Formula & Symmetry & System & Theory & Result & expt. \\
\hline
trigonal In5As3Te2 & No. 156 & - & r2SCAN+rVV10 & ρ_calc 5.69 g/cc; energy relative to the most stable decomposition products 61 meV atom⁻¹; E_coh 3.07 eV/atom; D(E_F) 0.04 per eV per atom & - \\
rhombohedral Ca3Ge2 & No. 148 & - & r²SCAN & ρ_calc 3.16 g/cc; energy relative to the most stable decomposition products 57 meV atom⁻¹; E_coh 3.48 eV/atom & - \\
tetragonal Gd4Bi2O9 & No. 87 & - & HSE & theoretical bandgap 3.5 eV & - \\
K2Ni2Si2O7 & C2/m & (100) surface & r2SCAN+U & VBM depth below vacuum 5.1 eV & - \\
rhombohedral RbKSn2O3 & No. 166 & (0001) facet & r²SCAN & VBM depth below vacuum 2.8 eV & - \\
rhombohedral CaYHf3N5 & No. 160 & - & r²SCAN & ρ_calc 9.62 g/cc; energy relative to the most stable decomposition products 39 meV atom⁻¹; E_coh 6.79 eV/atom; D(E_F) 0.20 per eV per atom & - \\
tetragonal Co3Cu6Ag2Au2Al6 & No. 139 & - & r²SCAN & E_form -0.3 eV/atom & - \\
tetragonal SnPBr & No. 76 & - & GGA-PBEsol & B_0 23 GPa & - \\
Li2MgSnSe4 & P2/m & - & HSE & theoretical minimum direct band gap 0.84 eV; theoretical electronic band gap E_g with SOC included 0.45 eV & Li2MgSnSe4 (orthorhombic diamond-like, Pmn21): band gap 2.62 eV (powder, 300 K, UV-vis-NIR diffuse reflectance) \\
monoclinic LiCa6LaTi8O24 & No. 6 & - & r²SCAN & B_0 160 GPa & - \\
orthorhombic ordered Ga0.5Al1.5O3 & No. 74 & - & HSE & mean atomic volume 10 Å³ per atom & - \\
cubic BiVO4 & No. 198 & - & r²SCAN & magnetic moment 0.0 μ_B/atom & - \\
monoclinic Co15RuAl15B & No. 8 & - & r²SCAN & mean atomic volume 11 Å³ per atom & - \\
monoclinic Bi2CdO4 & No. 14 & - & r2SCAN+rVV10 & E_form -1.3 eV/atom & - \\
rhombohedral Na2Sr3O4 & No. 166 & - & r2SCAN+rVV10 & modulus of rigidity 52 GPa; Young's modulus (Y) 129 GPa & - \\
spinel MgGa2O4 & - & - & a hybrid's calculation of manganese's light (HSE06 ΔSCF on r2SCAN+U's structure, scaled to measurement) & photon energy of Mn(II) emission 2.41 eV & - \\